Simulation summary

AK13 gives rhombohedral ZnInAsSe (R3m) a computed energy band gap of 1.3 eV. DFT-PBEsol predicts that InAlO3 (P63/mmc) has a lattice parameter a of 3.256 angstrom, a unit-cell parameter c of 11.91 angstrom, a density ρ of 5.767 g/cc and a mean nearest-neighbour (NN) spacing of 1.940 angstrom. DFT-HSE06 predicts that cubic CdO (Pm-3m) (pressure: 6 GPa) has a computed energy band gap of 0.0 eV. In the lab, CdO (phase not stated) at ambient pressure shows a band gap of 0.84 eV (indirect). HSE06+D3 predicts that C22H18N4O6S2 (P21/c) (+0.5% uniaxial strain along [100]) has a V/N of 10 Å³/atom. In the lab, unstrained C22H18N4O6S2 (P21/c) shows a volume of 9.99 Å³/atom (123 K, diffraction). rev-vdW-DF2 gives trigonal InSeBr (P3m1) a formation energy of -0.8 eV/atom. r2SCAN+D3(BJ) gives C4H9PO4S (Pc) a computed lowest direct bandgap of 4.437 eV. rVV10 gives monoclinic HfMoPtS6 (Cm) a K0 of 43 GPa. MS0 predicts that BaAu2HfTe4 (I222) has a computed energy band gap of 1.3 eV. DFT-PBEsol predicts that monoclinic Rh3Te4 (C2/m) has a computed energy band gap of 0.0 eV. Experiment gives it a band gap of 0 eV (Cr3S4 type, metallic, no gap). DFT-r2SCAN predicts that orthorhombic In5AlAs4Sb2 (Pmm2) (under +3.6% shear between [010] and [100]) (remark: doubtful: the gap is so narrow that the bands may be crossed or inverted) has a computed lowest direct bandgap of 0.093 eV. DFT-PBEsol predicts that orthorhombic SrCaTiO4 (Cmcm) (lattice parameters set to SrCaGeO4 values) has a θD^el of 627.0 K. sX-LDA gives hexagonal K4Na2PBi (P-6m2) a V/N of 33 Å³/atom.